Calculated properties

r2SCAN predicts that Al3 As1 Ga1 P3 (space group Pm, no. 6) (remark: without LO-TO splitting) has a maximum zone-center phonon frequency (no LO-TO splitting) of 434 cm-1. PBEsol predicts that Hf2Ti2CN3 (space group P3m1) (remark: without LO-TO splitting) has a maximum zone-center phonon frequency (no LO-TO splitting) of 713 cm-1. HSE06 gives Rh2 Sr1 Zn1 (space group R-3m, no. 166) (remark: without LO-TO splitting) a maximum zone-center phonon frequency (no LO-TO splitting) of 234 cm-1. PBEsol gives Rh2Co3Ni (space group C2/m) (-1% uniaxial strain along [001]) (remark: without LO-TO splitting) a maximum zone-center phonon frequency (no LO-TO splitting) of 281 cm-1. PET-OMat-S (machine-learned potential) gives Pd1 Ta1 (space group P4/nmm, no. 129) ((001)-plane biaxial strain: -3%) (remark: without LO-TO splitting) a maximum zone-center phonon frequency (no LO-TO splitting) of 207 cm-1. MACE-MPA-0 (machine-learned potential) gives Cr1 Mn3 Mo2 (space group R-3m, no. 166) (remark: without LO-TO splitting) a maximum zone-center phonon frequency (no LO-TO splitting) of 253 cm-1. MACE-MPA-0 (machine-learned potential) predicts that Pd2 Ta3 Zn1 (space group P4mm, no. 99) (remark: without LO-TO splitting) has a maximum zone-center phonon frequency (no LO-TO splitting) of 192 cm-1. PBEsol gives Ga1 Lu1 Na2 S4 (space group I-4, no. 82) (remark: without LO-TO splitting) a maximum zone-center phonon frequency (no LO-TO splitting) of 348 cm-1. r2SCAN gives Pb1 Sn4 Te5 (space group C2/m, no. 12) (remark: without LO-TO splitting) a maximum zone-center phonon frequency (no LO-TO splitting) of 114 cm-1. PBEsol gives Al2 Ga1 In1 N1 Sb3 (space group Amm2, no. 38) (remark: without LO-TO splitting) a maximum zone-center phonon frequency (no LO-TO splitting) of 882 cm-1. PBEsol predicts that Ba1 Cl4 I4 Sr3 (space group I4mm, no. 107) (in the unit cell of BaSr3Cl4Br4) (remark: without LO-TO splitting) has a maximum zone-center phonon frequency (no LO-TO splitting) of 199 cm-1. LDA predicts that disodium peroxide (space group P63/mmc, no. 194) (remark: without LO-TO splitting) has a maximum zone-center phonon frequency (no LO-TO splitting) of 810 cm-1. When NaO (P-62m) is measured, the highest zone-centre phonon is 794 cm⁻¹ (powder, Raman).